DFT results

Task: estimate the DFT (PBE) result for the (110) surface of LiPdAgIn in F-43m (4.5 Å film) (remark: doubtful: it includes the strain energy of another functional's geometry).
Answer: surface energy σ 0.79 J m-2

Measurements on TaSe2 (P63/mmc) find a work function of 5.5 eV (film, 4 layers, in-situ ultraviolet photoemission).
Task: estimate the DFT-LDA result for a nanosheet of TaSe₂ (tantalum(IV) selenide) in No. 194 (2 layers).
Answer: electron work function 5.68 eV

Task: estimate the DFT-LDA result for W3MoS4Te4 in Pm.
Answer: average electron effective mass 0.53 m_e

When bulk Fe2As (P4/nmm) is measured, the band gap is 0 eV (metallic, no gap).
Q: What does DFT (PBEsol) give for the (100) facet of Fe₂As (diiron arsenide) in No. 129 (5.4 Å film)?
A: The computed band-gap energy is 0.00 eV.

Q: What does MACE-MPA-0 (machine-learned potential) give for the AuIn₄(110) surface in No. 68 (11.4 Å film)?
A: The surface energy σ is 0.47 J m-2.

Task: estimate the SevenNet-0 (machine-learned potential) result for Mo₆RhNi in No. 200.
Answer: mean atomic volume 15.3 Å3/atom

Q: What does MS2 give for the Cd₂SSe(11-20) surface in No. 156 (6.3 Å film)?
A: The EA is 3.92 eV.

Q: What does SevenNet-0 (machine-learned potential) give for the (001) surface of SnGeO4 in P21/c (10.2 Å film)?
A: The surface energy σ is 1.20 J m-2.